Calculated properties

formula, symmetry, system, method, remark, result, experimental value
tetragonal Y2FeZnC, #123, +1.2% axial strain in the [110] direction, HSE06 hybrid DFT, -, computed bandgap 0.0 eV, -
Mg2PN3, Cmc21, -, r2SCAN meta-GGA, -, lattice parameter a 9.712 Å; cell parameter along the b axis 5.645 Å; c-axis length 4.692 Å; calculated density 3.140 g/cm^3; average distance from each atom to its closest neighbor 1.777 Å; average distance from P to its 4 nearest neighbors 1.649 Å, "a = 9.705 Å (powder X-ray diffraction, on the paper's own axes)"
rhombohedral CsRb2Na3Bi2, #166, -, r2SCAN meta-GGA, -, computed bandgap 0.5 eV, -
rhombohedral RaSrSe2, #166, -, SOGGA, without LO-TO splitting, highest optical phonon frequency at Γ 142 cm^-1, -
CsRb2NbSe3Te, Cm, -, vdW-DF3-opt2, -, hole effective mass (harmonic mean over directions) 2.783 m_0, -
hexagonal tungsten(IV) sulfide (WS2), #186, -, rev-vdW-DF2, without LO-TO splitting, highest optical phonon frequency at Γ 381 cm^-1, "WS2 (P63/mmc): highest zone-centre phonon = 438 cm⁻¹ (at 300 K, by infrared reflectance, on a pressed pellet)"
tetragonal Al5P4As, #119, 3 GPa, GGA-PBEsol, -, "lowest optical-branch frequency at the BZ center (negative for an imaginary mode) 80.90 cm^-1; directionally averaged lattice thermal conductivity κ_L at room temperature 38.13 W/m-K; lattice contribution to the thermal conductivity normal to the c axis at room temperature 44.09 W/m-K; isotopically pure lattice thermal conductivity κ_pure at room temperature, averaged over x, y and z 38.13 W/m-K", -
B4 magnesium selenide, -, +2.25% axial strain in the [1-100] direction, HSE06 hybrid DFT, -, V/N 26 Å³ per atom, -
Heusler YAg2In, -, -, r²SCAN+SOC, -, electronic density of states near the Fermi level (within about 0.2 eV) 0.323 states/eV per atom; average Fermi velocity 7.584 10⁵ m/s, -
tetragonal DyRuAsO, #129, in the unit cell of LaRuAsO, r2SCAN meta-GGA, -, computed bandgap 0.0 eV, -
tetragonal TaIrCu2, #139, -, vdW-DF, -, electronic density of states near the Fermi level (within about 0.2 eV) 0.524 states/eV per atom; average Fermi velocity 4.429 10⁵ m/s, -
half-Heusler ScPtSb, #216, under biaxial strain of -2% in the (110) plane, r2SCAN meta-GGA, -, computed bandgap 0.6 eV, -
monoclinic In2Sc3N5, #12, -, LC-ωPBE, -, V/N 12 Å³ per atom, -
Si2CSn, Fmm2, "+3.6% biaxial strain in the (001) plane, other dimensions held", GGA-PBEsol, -, E_strain 32.61 meV per atom; average of the two in-plane principal stresses (tension taken as positive) 7.401 GPa, -
rhombohedral Cd3Hg2Se2Te3, #160, -, Stillinger-Weber (force field), -, elastic constant C44 18.33 GPa; Poisson's ratio from the Hill-averaged bulk and shear moduli 0.308; polycrystalline P-wave velocity 3.291 km s⁻¹; transverse acoustic velocity v_T in polycrystalline form 1.732 km s⁻¹; Θ_D (elastic) 183.0 K, -
triclinic NaAgIn2Se3Te, #1, -, PBEsol+D3, -, ΔE_f -0.5 eV per atom, -
HfV2C2, R-3m, -, MACE-MPA-0 (machine-learned potential), -, lowest optical-branch frequency at the BZ center (negative for an imaginary mode) 150.1 cm^-1, -
trigonal SnSiGe2, #156, -, PBEsol+SOC, -, V/N 25 Å³ per atom, -
tetragonal CoPt2Sn, #123, -, r²SCAN+rVV10, not the ground state, total magnetic moment per atom 0.5 μB/atom, -
hexagonal Ru4CuAl5, #187, -, r2SCAN meta-GGA, -, electronic density of states near the Fermi level (within about 0.2 eV) 0.427 states/eV per atom, -
trigonal LiSrRhF6, #149, -, PET-MAD-S 1.6 (machine-learned potential), without LO-TO splitting, highest optical phonon frequency at Γ 532 cm^-1, -
TiNiPd2, P4/mmm, -, EAM (force field), without LO-TO splitting, highest optical phonon frequency at Γ 277 cm^-1, -
YAg2GaS4, I-4, -, HSE12s, -, computed minimum vertical band gap 3.025 eV; hole effective mass (harmonic mean over directions) 1.960 m_0; arithmetic mean of the Voigt and Reuss shear moduli 13.32 GPa; polycrystalline Young's modulus (Hill) 37.00 GPa; elastic constant C11 64.50 GPa; elastic constant C12 47.66 GPa, -
rhombohedral Ti2WAl3, #166, -, SevenNet-l3i5 (machine-learned potential), -, V/N 16 Å³ per atom, -